DFT results

Q: What does DFT (r2SCAN) give for HfMoCu (space group P4/nmm)?
A: The partial DOS of Hf 5d states at E_F per eV and Hf atom is 0.51, the partial DOS of Mo 4d states at E_F per eV and Mo atom is 0.34 and the partial DOS of Cu 3d states at E_F per eV and Cu atom is 0.053.

Task: estimate the DFT (r2SCAN) result for FeCo2 (space group No. 12).
Answer: volume dependence of the magnetic moment, ∂ln m/∂ln V 0.41 and K 199 GPa

Task: estimate the r2SCAN+U result for Tl3Mg2NiF9 (space group No. 164).
Answer: calculated minimum direct band gap 4.04 eV and calculated band gap with SOC 3.99 eV

Q: What does r2SCAN+rVV10 give for AcUHfS6 (space group No. 163)?
A: The calculated minimum direct band gap is 1.26 eV and the calculated band gap with SOC is 1.07 eV.

Q: What does DFT (r2SCAN) give for Rb2Mg5Pb3 (space group No. 139)?
A: The electronic density of states at the Fermi level N(E_F) is 0.38 per eV per atom.

Task: estimate the DFT (r2SCAN) result for Nb2Cr2C3 (space group No. 12).
Answer: net magnetic moment μ 0.00 μB/atom

Q: What does hybrid DFT (HSE06) give for K2(N3)I (space group P4/mbm)?
A: The calculated minimum direct band gap is 5.28 eV, the calculated band gap with SOC is 4.94 eV and the calculated direct band gap with SOC is 4.94 eV.

Q: What does DFT (r2SCAN) give for Li2CdPb (space group F-43m)?
A: The cell volume per atom is 20.7 Å^3/atom.
When Li2CdPb (F-43m) is measured, the volume is 19.97 Å³/atom (diffraction).

Q: What does r2SCAN shifted to the HSE06 gap give for LiZn4As3 (space group No. 166)?
A: The RI at 589 nm (polarization ⊥ c) is 4.60 and the refractive index along the c axis at 589 nm is 4.37.

Q: What does DFT (r2SCAN) give for SrPdAl6 (space group P4/mmm)?
A: The cell volume per atom is 20.0 Å^3/atom.

Q: What does DFT (r2SCAN) give for Y2RhPtGa4 (space group No. 38)?
A: The B_0 is 111 GPa.

Q: What does r2SCAN+U give for Ba3SrU2O9 (space group C2)?
A: The modulus of the U atomic spin moment with SO coupling is 0.82 Bohr magnetons.

Q: What does r2SCAN+rVV10 give for LiMnO4·3H2O (space group No. 186)?
A: The Bader volume averaged over Li sites is 2.9 Å3, the Bader volume averaged over Mn sites is 7.1 Å3, the Bader volume averaged over O sites is 15.7 Å3 and the Bader volume averaged over H sites is 1.8 Å3.

Task: estimate the DFT (r2SCAN) result for Sr2CaPtO6 (space group No. 14).
Answer: intraband plasma frequency 1.27 eV, rms band velocity at the Fermi level 1.51 ×10⁵ m/s, ρ_0 × λ 50.3 ×10⁻¹⁶ Ω m², lowest plasma frequency ω_p 1.23 eV, maximum plasma frequency 1.29 eV and ρλ along the most favorable axis 49.1 ×10⁻¹⁶ Ω m²

Task: estimate the hybrid DFT (HSE06) result for MgZr4Se8 (space group No. 12).
Answer: calculated bandgap energy 0.00 eV

Task: estimate the r2SCAN+rVV10 result for RbCuHfTe2Se (space group Cmcm).
Answer: principal EFG component V_zz at the Rb site 3.13 ×10²¹ V/m², rubidium electric field gradient (EFG) asymmetry parameter 0.06, abs(C_Q) for Rb 10.1 MHz, highest-frequency Rb NQR line 5.05 MHz, principal EFG component V_zz at the Cu site 1.95 ×10²¹ V/m² and copper electric field gradient (EFG) asymmetry parameter 0.55

Task: estimate the DFT (r2SCAN) result for ZnIrF6 (space group P-31c).
Answer: net magnetic moment μ 0.00 μB/atom

Q: What does DFT (r2SCAN) give for PdPtS2 (space group Pmmm)?
A: The conduction-band effective mass is 0.84 m0.

Task: estimate the DFT (r2SCAN) result for Ru2WGa (space group No. 225).
Answer: net magnetic moment μ 0.15 μB/atom

Task: estimate the r2SCAN+rVV10 result for C11H14BrNO3S (space group No. 2).
Answer: elastic tensor component C44 4.3 GPa, elastic tensor component C55 4.7 GPa, elastic tensor component C66 7.9 GPa, elastic tensor component C14 2.0 GPa, elastic tensor component C15 0.3 GPa and elastic tensor component C16 -0.4 GPa

Q: What does r2SCAN+SOC give for YRhZn4 (space group No. 216)?
A: The valence-band spin splitting is 13 meV, the spin-splitting energy ΔE (CB) is 0.00 meV and the conduction-band spin-splitting coefficient α is 0.09 eV Å.

Task: estimate the DFT (r2SCAN) result for Bi2TiO5 (space group No. 15).
Answer: cell volume per atom 16.2 Å^3/atom

Task: estimate the DFT (r2SCAN) result for CrCoPt2 (space group No. 139).
Answer: formation energy per atom -0.27 eV/atom

Q: What does DFT (r2SCAN) give for Sr2CaGa2Ge2 (space group No. 71)?
A: The principal EFG component V_zz at the Ge site is -5.20 ×10²¹ V/m², the germanium electric field gradient (EFG) asymmetry parameter is 0.34, the abs(C_Q) for Ge is 24.7 MHz and the highest-frequency Ge NQR line is 4.07 MHz.

Q: What does r2SCAN+rVV10 give for La2Tc2Cl (space group No. 194)?
A: The principal EFG component V_zz at the La site is 1.69 ×10²¹ V/m², the lanthanum electric field gradient (EFG) asymmetry parameter is 0.00, the abs(C_Q) for La is 8.41 MHz, the highest-frequency La NQR line is 1.80 MHz, the principal EFG component V_zz at the Tc site is -4.06 ×10²¹ V/m² and the technetium electric field gradient (EFG) asymmetry parameter is 0.00.

Q: What does r2SCAN+rVV10 give for BiAuS2 (space group No. 1)?
A: The energy separation between the two highest valence bands is 0.44 eV.

Task: estimate the DFT (r2SCAN) result for BaFeN3 (space group C2/m).
Answer: bulk resistivity times mean free path along the axis where the product is largest 536 ×10⁻¹⁶ Ω m²

Q: What does DFT (r2SCAN) give for Sr2PdCuAl4 (space group No. 38)?
A: The B_0 is 55 GPa.

Q: What does DFT (r2SCAN) give for PdTeSe (space group No. 11)?
A: The Bader volume averaged over Pd sites is 17.3 Å3, the Bader volume averaged over Te sites is 26.7 Å3 and the Bader volume averaged over Se sites is 24.2 Å3.

Q: What does DFT (r2SCAN) give for Sc3Se2S (space group No. 71)?
A: The CIELAB lightness is 75, the CIELAB a* (+ red, − green) is 2, the CIELAB b* is 49 and the CIELAB chroma is 49.

Task: estimate the r2SCAN+rVV10 result for Rb3ThPu2Te6 (space group No. 12).
Answer: average Bader charge of Rb 0.78 e, average Bader charge of Th 2.06 e, average Bader charge of Pu 1.52 e and average Bader charge of Te -1.24 e

Task: estimate the DFT (r2SCAN) result for FeRhPt14 (space group No. 38).
Answer: formation energy per atom -0.05 eV/atom